Sb₂SSeTe, freestanding sheet, +4.5% equibiaxial in-plane strain | PBE+D3(BJ) (remark: doubtful) | electron affinity (EA): 4.6 eV
Sn₃S₄Se₂, freestanding sheet, with the lattice vectors of W₃S₄Se₂ | DFT (PBEsol) (remark: doubtful) | WF: 5.1 eV
LiGa₂ in #225 | RPBE (remark: without LO-TO splitting) | highest-frequency Γ mode without LO–TO splitting: 380 1/cm
NbWS₄ in #164 | PBE+D3(BJ) (remark: doubtful) | near-Fermi-level density of states (DOS, window half-width ≈ 0.4 eV): 0.346 states/eV per atom
Na3AsSe4 in I-43m | PET-OMAD-S (machine-learned potential) | GH: 6.14 GPa | modulus of elasticity (Hill average): 16.93 GPa | C11: 42.83 GPa | C12: 13.56 GPa | C44: 3.12 GPa | Poisson's ratio from the Hill-averaged bulk and shear moduli: 0.379
Li₂IrOsO₆ in #148, ε_biax = -3% in the (0001) plane | RPBE | near-Fermi-level density of states (DOS, window half-width ≈ 0.2 eV): 0.445 states/eV per atom
KLaHf₂Se₆ in #123 | DFT (PBE) | atomic volume: 28 Å³ per atom
ordered Sn₀.₅Si₀.₅O₂ in #65, ε_biax = +1% in the (010) plane | DFT (PBEsol) | E_strain: 4.134 meV per atom | average in-plane normal stress (+ tensile, − compressive): 6.891 GPa
cristobalite-type boron arsenate, ε_biax = +1.5% in the (001) plane | HSE06@PBE | computed Eg (direct): 6.677 eV
NiSi₂ (nickel disilicide) in #139 | DFT (r2SCAN) | atomic volume: 13 Å³ per atom [expt.: NiSi2 (Fm-3m): volume = 13.17 Å³/atom (diffraction)]
KInHf2Se6 in Amm2, at 6 GPa | DFT (LDA) (remark: doubtful) | near-Fermi-level density of states (DOS, window half-width ≈ 0.2 eV): 0.185 states/eV per atom
WS₂ (tungsten disulphide) in #194, +2% strain along the [11-20] axis, no transverse cell relaxation | DFT (LDA) | wavenumber of the lowest-lying optical phonon at the Brillouin zone centre (negative if imaginary): 30.61 1/cm
HfVSe₄ in #10 | PBE+D3(BJ) | formation enthalpy: -1.0 eV atom⁻¹
Al₃B₃N₅P in #38 | DFT (PBE) | formation enthalpy: -0.3 eV atom⁻¹
LuYAl₂O₆ in #155 | MS2 | effective mass of electrons: 1.13 m_0
hcp nickel | DFT (PBEsol) | near-Fermi-level density of states (DOS, window half-width ≈ 0.2 eV): 1.953 states/eV per atom | mean Fermi speed: 2.033 10⁵ m/s | spin polarization around the Fermi energy: -83.24 % | largest local magnetic moment (spin contribution): 0.655 μB [expt.: Ni (Fm-3m): ordered moment = 0.62 μB (for Ni, neutron scattering)]